LiTa2AsTe2 (P6_3/mmc, #194); r2SCAN; enthalpy of formation: -0.59 eV/atom
MgBeNH (R-3m, #166); rev-vdW-DF2; enthalpy of formation: -0.81 eV/atom
AlSb (aluminum antimonide); strained cells' stresses (r2SCAN+rVV10); longitudinal elastic constant supplied to AMSET: 100 GPa
Ge3NbN5 (P-3m1, #164); r2SCAN (remark: only rough, in a semimetal); principal plasma energy ratio ħω_p,mid/ħω_p,max: 0.99
Y2Cu2O5 (Pnma, #62); r2SCAN+U; net spin moment: 0.00 μB per atom
TiAl4 (I4/m, #87), (121) facet; r2SCAN; electron work function: 4.13 eV
Ca2Sc2Hf5Ni6Sn5Bi2Te2 (I-4m2); r2SCAN; enthalpy of formation: -0.88 eV/atom
WFe7Al12Si10 (R3); r2SCAN; modulus of rigidity (G): 60 GPa; modulus of elasticity: 156 GPa
TiNb2 (I4/mmm, #139); r2SCAN; calculated density: 7.31 g cm⁻³; E_coh: 5.79 eV/atom; DOS at EF: 1.883 per eV per atom
FeNiB2 (Pmc21); r2SCAN; modulus of rigidity (G): 146 GPa; modulus of elasticity: 367 GPa
orthorhombic MnAl6; r2SCAN; enthalpy of formation: -0.12 eV/atom; vs experimental value: formation enthalpy = -21.6 kcal/mol (298 K)
SrLaAl3O7 (Cmm2, #35), temperature: 600; Boltzmann equation in r2SCAN; avg. lattice thermal conductivity (LTC) at 600 K with the r2SCAN meta-GGA: 1.91 W/(m K); smallest principal value of the lattice thermal conductivity tensor at 600 K from the Boltzmann transport equation with r²SCAN: 1.54 W/(m K); ratio of largest to smallest principal lattice thermal conductivity at 600 K from the phonon Boltzmann equation at the r²SCAN level: 1.45; mean phonon Γ/ω at 600 K (r2SCAN BTE): 4.90 %; off-diagonal share of the lattice thermal conductivity at 600 K from r2SCAN Boltzmann transport: 41.00 %
AlTiBO5 (Pnnm, #58), non-spin-polarized; r2SCAN+U; mean atomic volume: 10.2 Å³ per atom
YbSe2 (Pa-3, #205); HSE06; calculated smallest valence-to-conduction band separation at the same k-point: 1.52 eV
Ti2N2BrF (P4/nmm); r2SCAN+rVV10; mean atomic volume: 16.1 Å³ per atom
MgSb2Te2Se2 (R-3m), temperature: 300, bands: hse06, carriers: electrons, doping: 19; strained cells' levels (r2SCAN, without spin-orbit coupling); electron deformation potential: 4.0 eV
rhombohedral boron nitride; HSE06; calculated band gap: 5.55 eV; vs experimental value: optical gap = 5.95 eV (3-layer polytype, 8 K, micro-photoluminescence)
CaGeP2S6 (P1, #1); r2SCAN; modulus of rigidity (G): 5 GPa; modulus of elasticity: 12 GPa
Hf4Ta2C5 (R-3m); r2SCAN+D4; calculated band gap: 0.00 eV
Mg2Ni2Al2O9 (P-3c1, #165); G0W0@r2SCAN; calculated Eg^dir (G0W0+SOC): 2.66 eV; calculated minimum direct gap minus fundamental gap from G0W0 with spin-orbit coupling: 0.04 eV
CaPtSi (P2_13, #198), (502) facet; r2SCAN; electron work function: 3.79 eV
Pb3SnGe4Te8 (R3m, #160); r2SCAN+rVV10; lowest optic-mode frequency ω_opt,min: 34 cm⁻¹; ω_max(Γ) with LO–TO splitting: 156 cm⁻¹
Li3Mn4Co5Sb4 (P-43m, #215); phonons alone in PBEsol, with the spins held in order, at 300 K; resistivity due to electron-phonon scattering at room temperature: 23.47 micro-ohm cm; phonon-limited electron mean free path at room temperature: 9.4 nm
KHg2NbMo2Te2Se4 (Amm2, #38); r2SCAN+rVV10; mean atomic volume: 24.2 Å³ per atom